hybrid DFT (HSE06) run on Fr2LiGdI6 [Fm-3m] finished: calculated minimum direct band gap = 3.80 eV, calculated band gap with SOC = 3.44 eV
GW (G0W0@r2SCAN) run on wurtzite CdSe [P63mc] finished: calculated minimum direct band gap = 1.82 eV, quasiparticle renormalization factor Z at the VBM = 0.77, renormalisation factor Z at the conduction-band minimum = 0.80, calculated band gap with SOC = 1.70 eV, calculated lowest direct energy gap with spin–orbit effects = 1.70 eV; vs experimental value: band gap 1.7 eV (bulk), band gap 1.7 eV (300 K)
hybrid DFT (HSE06) run on BiO2 [Pmc21, No. 26] finished: calculated minimum direct band gap = 2.06 eV, calculated band gap with SOC = 1.66 eV, calculated lowest direct energy gap with spin–orbit effects = 1.95 eV; vs experimental value: BiO2 (C2/c): band gap 2.0 eV (powder), optical gap 2.0 eV (at an unstated temperature)
DFT (r2SCAN) run on Sr2YbSbO6 [P21/c, No. 14] finished: calculated minimum direct band gap = 0.97 eV, calculated band gap with SOC = 0.75 eV
DFT (r2SCAN) run on triclinic K2Cr2O7 finished: calculated minimum direct band gap = 3.04 eV
DFT (r2SCAN) run on Ca4Zn3F14 [P-62m, No. 189] finished: calculated minimum direct band gap = 5.84 eV
hybrid DFT (HSE06) run on SrLaMgRuO6 [Pc] finished: calculated minimum direct band gap = 2.74 eV
hybrid DFT (HSE06) run on NiTa2F12 [P-1] finished: calculated minimum direct band gap = 6.38 eV, calculated band gap with SOC = 6.32 eV
DFT (r2SCAN) run on Er2(CO3)3 [I213, No. 199] (remark: 4f levels left out) finished: calculated minimum direct band gap = 6.67 eV
hybrid DFT (HSE06) run on CsSmSe4 [P4/nbm, No. 125] (remark: 4f levels left out) finished: calculated minimum direct band gap = 1.98 eV
hybrid DFT (HSE06) run on RbTi2Cl7 [P21/m] finished: calculated minimum direct band gap = 2.77 eV
hybrid DFT (HSE06) run on Tl4BiCl7 [C2/m, No. 12] finished: calculated minimum direct band gap = 2.51 eV, calculated band gap with SOC = 1.94 eV, calculated lowest direct energy gap with spin–orbit effects = 1.98 eV
hybrid DFT (HSE06) run on Na2TcF7 [C2/c, No. 15] finished: calculated minimum direct band gap = 3.93 eV
hybrid DFT (HSE06) run on PdBrF [R-3m, No. 166] finished: calculated minimum direct band gap = 2.24 eV, calculated band gap with SOC = 2.11 eV
hybrid DFT (HSE06) run on KErO2 [R-3m, No. 166] (remark: 4f levels left out) finished: calculated minimum direct band gap = 5.69 eV
hybrid DFT (HSE06) run on Ag3Cd2RuO6 [C2/m] finished: calculated minimum direct band gap = 1.69 eV
hybrid DFT (HSE06) run on Rb2PO3F [Pnma] finished: calculated minimum direct band gap = 6.24 eV, calculated band gap with SOC = 6.24 eV
DFT (r2SCAN) run on Cu3(OH)2F4 [P21/c] finished: calculated minimum direct band gap = 1.42 eV
r2SCAN+rVV10 run on Ag2PuBr8 [C2/m, No. 12] finished: calculated minimum direct band gap = 0.77 eV, calculated band gap with SOC = 0.80 eV
hybrid DFT (HSE06) run on C16H20N4O4 [P-1, No. 2] finished: calculated minimum direct band gap = 4.41 eV, calculated band gap with SOC = 4.38 eV
hybrid DFT (HSE06) run on RbAlAs2O7 [P-1, No. 2] finished: calculated minimum direct band gap = 5.51 eV, calculated band gap with SOC = 5.44 eV
hybrid DFT (HSE06) run on RaMnAm2S5 [I4/mcm, No. 140] finished: calculated minimum direct band gap = 0.98 eV
hybrid DFT (HSE06) run on La2Mo3O12 [C2/c] finished: calculated minimum direct band gap = 5.10 eV, calculated band gap with SOC = 5.10 eV; vs experimental value: band gap 3.6 eV (crystalline La2Mo3O12 with isolated MoO4 tetrahedra, powder, diffuse reflectance)
hybrid DFT (HSE06) run on K3Sm(BO3)2 [Pnma, No. 62] (remark: 4f levels left out) finished: calculated minimum direct band gap = 5.15 eV